Calculated properties

TiSSe (space group P3m1, #156) was studied in HSE06+D3(BJ), where its atomic volume equals 19.5 A^3/atom.

gamma′-Fe3PtN was studied in r²SCAN, where its atomic volume equals 11.4 A^3/atom.

Within BEEF-vdW, Li2PtIn (space group F-43m) is found to have an atomic volume of 16.5 A^3/atom.

LiGaSn (space group Fmmm, #69) was studied in BEEF-vdW (remark: doubtful: it relaxed to a cell whose proportions differ from the given one's by over 8%), where its atomic volume equals 22.5 A^3/atom.

Cd2SiO4 (space group I-42m, #121) was studied in r²SCAN, where its atomic volume equals 15.3 A^3/atom.

ordered CdS0.4Se0.4Te0.2 (space group R3m, #160) was studied in r2SCAN+D3(BJ), where its atomic volume equals 28.1 A^3/atom.

TiAgB (space group Cmcm) (-2.4% biaxial strain in the (100) plane) was studied in PBEsol, where its atomic volume equals 12.0 A^3/atom.

Within r²SCAN, YScAl2N4 (space group C2/m, #12) is found to have an atomic volume of 10.7 A^3/atom.

Within HISS, RuWO5 (space group Amm2, #38) is found to have an atomic volume of 12.6 A^3/atom.

Fe3RuGa12 (space group Amm2, #38) was studied in HSE06, where its atomic volume equals 16.0 A^3/atom.

SrCuO2 (space group Cmcm) (at 2.5 GPa) was studied in r2SCAN+SOC, where its atomic volume equals 13.9 A^3/atom.

CuPdAg4 (space group Pmmm, #47) was studied in vdW-DF3-opt1, where its atomic volume equals 15.6 A^3/atom.

Within r²SCAN, MgCdZn5O7 (space group R3m, #160) is found to have an atomic volume of 12.4 A^3/atom.

Within r²SCAN, MoTi2Al (space group Fm-3m, #225) is found to have an atomic volume of 15.9 A^3/atom.

AlB3N3P (space group R3m) was studied in GFN1-xTB (tight binding), where its atomic volume equals 8.8 A^3/atom.

Within HSE06, ordered Mg0.5Hg0.5S0.25Se0.75 (space group P3m1, #156) is found to have an atomic volume of 27.0 A^3/atom.

RbLiMgS2 (space group I-4m2, #119) was studied in r²SCAN, where its atomic volume equals 23.3 A^3/atom.

Within WC, Na3AuO (space group Pm-3m, #221) is found to have an atomic volume of 18.7 A^3/atom.

In the lab, TiIr3 (Pm-3m) shows a volume of 14.36 Å³/atom (diffraction). Cu3Au-type TiIr3 was studied in OFR2, where its atomic volume equals 14.2 A^3/atom.

Within PBEsol, In5Ga2As3Bi4 (space group R3m, #160) is found to have an atomic volume of 31.9 A^3/atom.

Ca2LuWO6 (space group C2/m, #12) was studied in r²SCAN, where its atomic volume equals 12.8 A^3/atom.

Measurements on unstrained TeO3 (R-3c) find a volume of 11.27 Å³/atom (diffraction). Within OFR2, β-TeO3 (uniaxial strain ε = +1% along [0001]) is found to have an atomic volume of 11.6 A^3/atom.

Ga3AlBP5 (space group R3m, #160) was studied in PBEsol, where its atomic volume equals 18.5 A^3/atom.

Within SCAN, ordered Cd0.25Zn0.75Te (space group P-43m, #215) is found to have an atomic volume of 29.8 A^3/atom.

Within r2SCAN+D3(BJ), Ta2AgBr12 (space group P-1) is found to have an atomic volume of 29.8 A^3/atom.

FrKBr2 (space group R-3m, #166) was studied in PET-MAD-S 1.6 (machine-learned potential), where its atomic volume equals 43.8 A^3/atom.

PtZnGa (space group P-62m, #189) was studied in PBEsol, where its atomic volume equals 15.0 A^3/atom.

ZrCuAg (space group P4/nmm, #129) was studied in EAM (force field), where its atomic volume equals 17.3 A^3/atom.

Experimentally, AlPO4 (P3221) has a volume of 12.88 Å³/atom (298 K, diffraction). Within HSE06, beta-cristobalite AlPO4 is found to have an atomic volume of 17.5 A^3/atom.

Nb8Ga (space group Fmmm, #69) was studied in r2SCAN+D3(BJ), where its atomic volume equals 17.4 A^3/atom.

SbGa3N3As (space group Cm, #8) was studied in PBEsol, where its atomic volume equals 15.0 A^3/atom.

Within HSE06, TiIn (space group P4/mmm, #123) is found to have an atomic volume of 18.9 A^3/atom.